Formula  Symmetry  Functional  Average volume per atom [A^3/atom]  measured
Cs2LiBaBr5  Cmc21  r²SCAN+rVV10  38.2  -
RbTlNpF<sub>6</sub>  P-31c, trigonal  r²SCAN+U  21.0  -
BaMnSe<sub>2</sub>  P2<sub>1</sub>/c, monoclinic  r²SCAN+rVV10  30.9  -
La<sub>2</sub>AuZn<sub>4</sub>Ge<sub>3</sub>  P-4m2, tetragonal  r²SCAN  19.8  -
La<sub>2</sub>ThSe<sub>5</sub>  Pnma, orthorhombic  r²SCAN+rVV10  27.1  -
NbVW<sub>6</sub>  P4/mmm, tetragonal  r²SCAN  15.8  -
CoIn<sub>2</sub>  P4/mmm, tetragonal  r²SCAN  19.5  CoIn2 (Fddd): volume = 18.46 Å³/atom (diffraction)
Ti<sub>5</sub>Ir<sub>6</sub>Zn  Immm, orthorhombic  r²SCAN  14.6  -
V<sub>11</sub>Ga  Immm, orthorhombic  r²SCAN  13.6  -
alpha-eucryptite (LiAlSiO<sub>4</sub>)  R3, rhombohedral  r²SCAN  11.2  volume = 11.38 Å³/atom (diffraction)
Li<sub>6</sub>RuH<sub>8</sub>  Fm-3m, cubic  r²SCAN  8.4  -
CeGdO<sub>2</sub>Br<sub>2</sub>  P4mm, tetragonal  r²SCAN+rVV10  20.4  -